| Compound | Space group | Theory | Transverse wave speed cT in a polycrystalline solid [km s⁻¹] | Debye temperature (elastic) [K] | measured |
|---|---|---|---|---|---|
| C40 NbSi2 | P6222 | PBEsol | 5.104 | 688.7 | Debye temperature 688 K (single crystal, from elastic constants by resonant ultrasound spectroscopy) |
| RuAsSe | P21 | PBEsol | 3.461 | 441.3 | - |
| ordered Hf0.5Zr1.5MoSi2 | Cm | PET-OMat-S (machine-learned potential) | 3.834 | 490.6 | - |
| AlInN2 | P3m1 | PBEsol | 3.730 | 528.6 | - |
| barium magnesium sulfide BaMgS2 | Pmmn | PBEsol | 2.666 | 303.9 | - |
| RbNaAg2Se2 | C2/m | PBEsol | 1.197 | 123.8 | - |
| wurtzite cadmium selenide | - | r²SCAN+D3(BJ) | 1.604 | 176.5 | transverse speed of sound 1.622 km/s (polycrystal, 295 K, ultrasonic pulse-echo), Debye temperature 182 K |
| Nb2MoAl intermetallic | Pm-3m | PET-MAD-S 1.6 (machine-learned potential) | 2.749 | 358.7 | - |